CdHgTe2 (space group P4/mmm), +1.5% uniaxial strain parallel to [001]; LDA; a 4.196 Å; c-axis length 6.040 Å; crystal density 8.873 g/cc; average nearest-neighbour interatomic distance 2.967 Å; distance from cadmium to the closest atom in its first coordination shell 2.967 Å; longest Cd–neighbour distance in the first coordination sphere 3.020 Å
CuIn2SnO6 (space group P-6m2); r²SCAN; a 3.537 Å; c-axis length 11.58 Å; crystal density 6.719 g/cc; average nearest-neighbour interatomic distance 2.014 Å; distance from oxygen to the closest atom in its first coordination shell 1.925 Å; longest O–neighbour distance in the first coordination sphere 2.042 Å
Ge3Si (space group Pmn21); GGA-PBEsol; a 3.960 Å; b-axis lattice constant 6.530 Å; c-axis length 6.848 Å; crystal density 4.613 g/cc; average nearest-neighbour interatomic distance 2.405 Å; distance from germanium to the closest atom in its first coordination shell 2.398 Å
Sn5Ge5Si6 (space group Cm); GGA-PBEsol; a 27.98 Å; b-axis lattice constant 4.106 Å; c-axis length 7.202 Å; crystal density 4.668 g/cc; average nearest-neighbour interatomic distance 2.475 Å; β (conventional cell) 104.6 °
Ba2LaNbO6 (space group C2/m), biaxially strained by +2% in the (001) plane; GGA-PBEsol; a 10.68 Å; b-axis lattice constant 6.175 Å; c-axis length 6.111 Å; crystal density 6.155 g/cc; average nearest-neighbour interatomic distance 2.175 Å; distance from barium to the closest atom in its first coordination shell 2.662 Å
BaCaHf2O6 (space group Pmm2), pressure: 6 GPa; GGA-PBEsol; a 4.053 Å; b-axis lattice constant 5.741 Å; c-axis length 5.798 Å; crystal density 7.760 g/cc; average nearest-neighbour interatomic distance 2.130 Å
CrHfCN (space group Cm); GGA-PBEsol; a 5.332 Å; b-axis lattice constant 3.131 Å; c-axis length 5.198 Å; crystal density 10.47 g/cc; average nearest-neighbour interatomic distance 2.127 Å; β (conventional cell) 110.4 °
scandium orthoaluminate (space group R3c); GGA-PBEsol; a 5.064 Å; c-axis length 13.15 Å; crystal density 4.091 g/cc; average nearest-neighbour interatomic distance 1.912 Å [experimental value: ScAlO3 (perovskite, Pnma): density 4.28 g/cm³]
Pb2Zr2N3F3 (space group Pmmm); GGA-PBE; a 4.136 Å; b-axis lattice constant 4.255 Å; c-axis length 8.766 Å; crystal density 7.492 g/cc; average nearest-neighbour interatomic distance 2.284 Å; distance from fluorine to the closest atom in its first coordination shell 2.118 Å
PbAl2S4 (space group Cccm), -1% biaxial strain in the (001) plane; GGA-PBEsol; a 5.857 Å; b-axis lattice constant 10.19 Å; c-axis length 10.43 Å; crystal density 4.158 g/cc; average nearest-neighbour interatomic distance 2.363 Å; distance from aluminum to the closest atom in its first coordination shell 2.239 Å [experimental value: unstrained PbAl2S4 (tetragonal): density 4.17 g/cm³ (directly measured, not X-ray)]
AlBN2 (space group Pmm2); r2SCAN+D3(BJ); a 2.751 Å; b-axis lattice constant 6.813 Å; c-axis length 9.929 Å; crystal density 2.349 g/cc; average nearest-neighbour interatomic distance 1.543 Å; distance from boron to the closest atom in its first coordination shell 1.417 Å
SnPbSTe (space group Pmn21), -3% biaxial strain in the (010) plane; rev-vdW-DF2; a 4.201 Å; b-axis lattice constant 12.23 Å; c-axis length 4.409 Å; crystal density 7.118 g/cc; average nearest-neighbour interatomic distance 2.856 Å; distance from lead to the closest atom in its first coordination shell 2.708 Å
Cu2Mn3SbO8 (space group R-3m); PBE+U; a 6.116 Å; c-axis length 15.40 Å
Sc2TiSiO7 (space group Cm), +1% uniaxial strain parallel to [100]; GGA-PBEsol; a 6.466 Å; b-axis lattice constant 8.629 Å; c-axis length 4.939 Å; crystal density 3.420 g/cc; average nearest-neighbour interatomic distance 1.779 Å; distance from silicon to the closest atom in its first coordination shell 1.633 Å
W2O3S3 (space group Cmm2); PBE+D3(BJ); a 7.182 Å; b-axis lattice constant 9.083 Å; crystal density 4.733 g/cc; average nearest-neighbour interatomic distance 1.986 Å; longest W–neighbour distance in the first coordination sphere 2.354 Å
ZrTaSnS6 (space group P3m1), pressure: 4 GPa; PBE+D3(BJ); a 3.487 Å; c-axis length 16.44 Å; crystal density 5.595 g/cc; average nearest-neighbour interatomic distance 2.510 Å; average distance from the Zr site to its 6 nearest neighbors 2.521 Å
C54 titanium disilicide, biaxially strained by -1.5% in the (010) plane; GGA-PBE; a 4.736 Å; b-axis lattice constant 8.292 Å; c-axis length 8.430 Å; crystal density 4.175 g/cc; average nearest-neighbour interatomic distance 2.507 Å; distance from titanium to the closest atom in its first coordination shell 2.522 Å [experimental value: TiSi2 (Fddd): a = 4.8, b = 8.27, c = 8.55 Å (quoted from Rosenkranz and Frommeyer, on the paper's own axes); unstrained TiSi2 (Fddd): density 4.08 g/cm³ (X-ray density, X-ray diffraction)]
AgIn2Sn2 (space group Fmm2), pressure: 1 GPa; GGA-PBEsol; a 3.536 Å; b-axis lattice constant 5.281 Å; c-axis length 25.27 Å; crystal density 8.094 g/cc; average nearest-neighbour interatomic distance 2.988 Å; distance from silver to the closest atom in its first coordination shell 2.850 Å
Pb3Ge13 (space group P3m1); GGA-PBE; a 4.228 Å; c-axis length 28.19 Å; crystal density 5.958 g/cc; average nearest-neighbour interatomic distance 2.551 Å; distance from germanium to the closest atom in its first coordination shell 2.475 Å; longest Ge–neighbour distance in the first coordination sphere 2.807 Å
fluorite MgF2 (space group Fm-3m); GGA-PBE; a 4.995 Å; crystal density 3.321 g/cc; average nearest-neighbour interatomic distance 2.163 Å [experimental value: MgF2 (sellaite, P42/mnm): density 3.15 g/cm³ (specific gravity)]
GeSiCSn (space group R3m); GGA-PBE; a 3.770 Å; c-axis length 18.57 Å; crystal density 5.041 g/cc; average nearest-neighbour interatomic distance 2.114 Å; distance from silicon to the closest atom in its first coordination shell 1.902 Å; longest Si–neighbour distance in the first coordination sphere 1.902 Å
MoSeTe (space group P-6m2), -1% biaxial strain in the (0001) plane; rev-vdW-DF2; a 3.382 Å; c-axis length 13.61 Å; crystal density 7.456 g/cc; average nearest-neighbour interatomic distance 2.632 Å; distance from molybdenum to the closest atom in its first coordination shell 2.557 Å; longest Mo–neighbour distance in the first coordination sphere 2.707 Å
SnSiO4 (space group Cmmm), +0.5% uniaxial strain parallel to [100]; GGA-PBE; a 6.360 Å; b-axis lattice constant 6.508 Å; c-axis length 2.972 Å; crystal density 5.691 g/cc; average nearest-neighbour interatomic distance 1.858 Å; distance from silicon to the closest atom in its first coordination shell 1.784 Å
Ni2H (space group R-3m), +0.5% uniaxial strain along [0001]; GGA-PBE; a 2.558 Å; c-axis length 12.63 Å; crystal density 8.243 g/cc; average nearest-neighbour interatomic distance 1.833 Å; distance from hydrogen to the closest atom in its first coordination shell 1.833 Å; longest H–neighbour distance in the first coordination sphere 1.833 Å
ZrPdS4 (space group P2/m), biaxially strained by +1.2% in the (100) plane; rVV10; a 5.597 Å; b-axis lattice constant 3.714 Å; c-axis length 6.117 Å; crystal density 4.257 g/cc; average nearest-neighbour interatomic distance 2.499 Å; distance from palladium to the closest atom in its first coordination shell 2.471 Å
Hf2Zr3N5 (space group R-3m); GGA-PBEsol; a 3.197 Å; c-axis length 39.38 Å; crystal density 10.01 g/cc; average nearest-neighbour interatomic distance 2.248 Å; distance from nitrogen to the closest atom in its first coordination shell 2.230 Å; longest N–neighbour distance in the first coordination sphere 2.300 Å
Zr5Co4Ni (space group P4/mmm); GGA-PBE; a 3.193 Å; c-axis length 16.02 Å
beta-cristobalite SiO2 (space group I-42d), +0.5% biaxial strain in the (001) plane; GGA-PBE; a 5.067 Å; c-axis length 7.368 Å; crystal density 2.110 g/cc; average nearest-neighbour interatomic distance 1.626 Å; distance from silicon to the closest atom in its first coordination shell 1.626 Å; longest Si–neighbour distance in the first coordination sphere 1.626 Å [experimental value: unstrained SiO2 (α-tridymite): density 2.26 g/cm³; unstrained SiO2 (β-cristobalite, I-42d): a = 5.07, c = 7.17 Å]
Ti2SO (space group Imm2), -2% uniaxial strain parallel to [100]; GGA-PBEsol; a 2.926 Å; b-axis lattice constant 6.138 Å; c-axis length 5.357 Å; crystal density 4.964 g/cc; average nearest-neighbour interatomic distance 2.216 Å; distance from oxygen to the closest atom in its first coordination shell 2.171 Å
Sn2Ge3Si3 (space group P3m1); r²SCAN; a 4.108 Å; c-axis length 13.46 Å; crystal density 4.555 g/cc; average nearest-neighbour interatomic distance 2.444 Å
Pb2SnTiO6 (space group P21/c), biaxially strained by +3% in the (001) plane; GGA-PBEsol; a 8.285 Å; b-axis lattice constant 5.801 Å; c-axis length 5.477 Å; crystal density 8.542 g/cc; average nearest-neighbour interatomic distance 2.131 Å; distance from lead to the closest atom in its first coordination shell 2.587 Å
Ge2Ga2Te5 (space group P-3m1), biaxially strained by +1.2% in the (0001) plane; rev-vdW-DF2; a 4.171 Å; c-axis length 16.34 Å; crystal density 6.224 g/cc; average nearest-neighbour interatomic distance 2.855 Å; distance from tellurium to the closest atom in its first coordination shell 2.763 Å; longest Te–neighbour distance in the first coordination sphere 3.101 Å